{"formula": "InAlPt", "sg": "P4/nmm", "case": "(1,1) superlattice", "xc": "WC", "atomic volume [Å³ per atom]": 19.3}
{"formula": "MoS2", "sg": "R-3m", "xc": "r2SCAN+D3(BJ)", "calculated density [g/cm³]": 5.000, "average nearest-neighbour interatomic distance [angstrom]": 2.416, "lattice parameter a [angstrom]": 3.186, "lattice constant c [angstrom]": 18.14, "mean separation ⟨d⟩ between molybdenum and its 6 closest neighbors [angstrom]": 2.416, "observed": "MoS2 (hexagonal, P63/mmc): density = 5060 kg/m³ (298 K)"}
{"formula": "CdMnSe2", "sg": "P-3m1", "case": "(1,1) superlattice", "xc": "HSEsol", "net magnetic moment μ [μ_B/atom]": 1.25}
{"formula": "Er2B3C2", "sg": "Cmmm", "xc": "PBEsol", "formation energy [eV per atom]": -0.52}
{"formula": "Cu3CoCd2Mg2", "sg": "P4mm", "case": "(1,1) superlattice", "xc": "r2SCAN", "net magnetic moment μ [μ_B/atom]": 0.19}
{"formula": "Al3CuRh2Pt2", "sg": "Pmmm", "case": "(1,1) superlattice", "xc": "MACE-MPA-0 (machine-learned potential)", "Debye characteristic temperature from elastic data [K]": 336.9}
{"formula": "Po3Bi2", "case": "sheet, two layers, turned 180°, Po over Po", "xc": "HSE06+D3", "computed E_gap [eV]": 0.50}
{"formula": "L12 Pt3Co", "xc": "HSE06", "density of states within about 0.4 eV of the Fermi energy [states/eV per atom]": 0.517, "spin polarization P close to the Fermi level [%]": 1.09, "largest on-site spin moment [Bohr magnetons]": 2.468, "observed": "ordered moment = 1.64 μB (Cu3Au type, for Co, atomically ordered)"}
{"formula": "IrCoNb2Si2", "sg": "P-4m2", "case": "(1,1) superlattice", "xc": "GW (G0W0 from HSE06)", "computed E_gap [eV]": 0.68}
{"formula": "CoRu2Sc3", "sg": "P4/mmm", "xc": "HISS", "computed E_gap [eV]": 0.00}
{"formula": "Pt4W", "sg": "I4/m", "xc": "PBEsol", "density of states within about 0.4 eV of the Fermi energy [states/eV per atom]": 0.819}
{"formula": "GaNiSc", "sg": "Imma", "xc": "r2SCAN+rVV10", "formation energy [eV per atom]": -0.65}
{"formula": "Ga3RhCoMg2", "sg": "P2/m", "case": "(2,2) superlattice", "xc": "PBEsol", "atomic volume [Å³ per atom]": 15.8}
{"formula": "MnS2 (manganese disulphide)", "sg": "P-3m1", "xc": "rev-vdW-DF2", "computed E_gap [eV]": 0.00, "observed": "MnS2 (Pa-3): band gap = 2.0 eV (approximate value quoted from Zhou et al.)"}
{"formula": "Zn2Ru2Y4BC", "sg": "Pmma", "case": "(2,2) superlattice", "xc": "r2SCAN", "mean separation ⟨d⟩ between boron and its 2 closest neighbors [angstrom]": 1.945}
{"formula": "Pd4Nb", "sg": "I4/m", "xc": "r2SCAN", "lattice parameter a [angstrom]": 6.300, "lattice constant c [angstrom]": 3.853, "calculated density [g/cm³]": 11.26, "average nearest-neighbour interatomic distance [angstrom]": 2.757, "mean separation ⟨d⟩ between niobium and its 12 closest neighbors [angstrom]": 2.780}